rubidium scandium chromium fluoride (Rb4ScCr2F12) (No. 74) by r2SCAN+U → crystallographic density Dx 3.91 g cm⁻³, E_hull (compound itself excluded from the hull) 28 meV atom⁻¹
RbCdF3 (P4/mbm) by r2SCAN+rVV10 → magnetic moment per atom 0.00 Bohr magnetons per atom
NaCuTe (P4/nmm) by r2SCAN+rVV10 → ΔHf -0.57 eV/atom
ThTe2Se (P21/m) by HSEsol → calculated band gap Eg 1.01 eV
magnesium copper phosphide (MgCuP) (No. 62) by GGA-PBE → crystallographic density Dx 4.39 g cm⁻³, E_hull (compound itself excluded from the hull) -27 meV atom⁻¹, cohesive energy of the solid 3.28 eV/atom, electronic DOS g(EF) 0.01 per eV per atom
BaCoSi2O6 (No. 15) by r2SCAN+U (remark: the magnetic order is undecided) → maximum local moment m_max 2.54 Bohr magnetons, net magnetization 0.00 T, E(lowest non-FM order) − E(FM) 0.0 meV per magnetic atom
Y4Zn2Bi3 (P63/mmc) by r²SCAN → volume 27.7 A^3/atom
spinel HgIn2S4, start: r²SCAN by G₀W₀@r2SCAN → lowest direct QP gap from one-shot GW starting from r2SCAN 1.77 eV, r2SCAN-based G0W0 direct–fundamental gap difference 0.24 eV [experiment: smallest direct gap 1.75 eV (optical reflection)]
MgFe4TiO8 (C2/m) by r2SCAN+U → magnetic moment per atom 0.14 Bohr magnetons per atom
erbium chloride (ErCl3) (No. 167) by r²SCAN → volume 27.6 A^3/atom
A15 Ti3Au by r²SCAN → ΔHf -0.39 eV/atom
sodium bismuth scandium fluoride (Na2Bi2Sc3F17) (No. 2) by r2SCAN+rVV10 → magnetic moment per atom 0.00 Bohr magnetons per atom